DFT results

At the DFT-r2SCAN level, strontianite (SrCO3) [Pnma] shows a bulk modulus of 65 GPa. Experiment gives SrCO3 (Pnma) a bulk modulus of 59 GPa (strontianite (aragonite type), single crystal, 298 K, adiabatic, from single-crystal stiffnesses, Brillouin spectroscopy).
At the DFT-r2SCAN level, a Zr9S2(100) slab [I4_1/amd, tetragonal] shows a surface formation energy of 1.66 J m-2.
According to r²SCAN+rVV10, Mg3Ba2H10 [C2/m, monoclinic] has a crystal density of 3.16 g/cm³, a signed distance to the hull of all other phases (positive above) of -2 meV per atom and a cohesion energy of 2.71 eV atom⁻¹.
At the DFT-HSE06 level, CaMoO3 [Pnma] shows a formation energy from the elements of -2.43 eV atom⁻¹. In the lab, it shows a formation enthalpy of -296 kcal/mol (298 K).
According to DFT-r2SCAN, an IrY3(010) slab [Pnma, orthorhombic] has a surface formation energy of 1.02 J m-2.
According to r²SCAN+rVV10, VAl2Te4 [P-3m1, trigonal] has a V/N of 29.9 Å³/atom.
According to DFT-r2SCAN, Fe5Co6Al [Immm] has a V/N of 11.4 Å³/atom.
At the the RPA on formation and cohesion (on r²SCAN's orbitals) level, NH4HCO2 [Pc, monoclinic] shows an E_coh (RPA) of 3.84 eV atom⁻¹ and an E_f (RPA) of -0.68 eV atom⁻¹. Experiment gives it a formation enthalpy of -567.5 kJ/mol (quoted from a thermochemical compilation).